Simulation summary

Compound & Space group & Theory & Remark & Result & measured \\
\hline
cubic La$_2$O$_3$ & - & revTPSS & - & formation energy -3.42 eV per atom & La2O3 (P-3m1): formation enthalpy -428.5 kcal/mol (298 K) \\
chalcopyrite CdGeP$_2$ & - & r²SCAN+D3 & - & average volume per atom 22.1 Å³/atom & volume 22.15 Å³/atom (diffraction) \\
cubic SrTiO$_3$ & No. 221 & HSE06 & the highest polar mode's & TO phonon frequency at Γ 536 cm^-1 & - \\
PtHg$_2$ & No. 123 & r²SCAN, corrected for spin-orbit coupling & - & formation energy -0.12 eV per atom & formation enthalpy -5.5 kcal/mol, or -0.0795 eV/atom \\
Na2O & Fm-3m & optB86b-vdW & - & lattice parameter a 5.541 Å & a = 5.55 Å (295 K) \\
CsYZnSe$_3$ & No. 63 & HSEsol & - & formation energy -1.63 eV per atom & - \\
rock-salt ZrC & Fm-3m & GGA-PBE & - & single-crystal elastic constant C33 461 GPa; single-crystal elastic constant C44 152 GPa; single-crystal elastic constant C66 152 GPa & C44 159.3 GPa (cubic, single crystal, 298 K) \\
α-Bi$_2$Mo$_3$O$_{12}$ & - & revTPSS & - & formation energy -1.73 eV per atom & - \\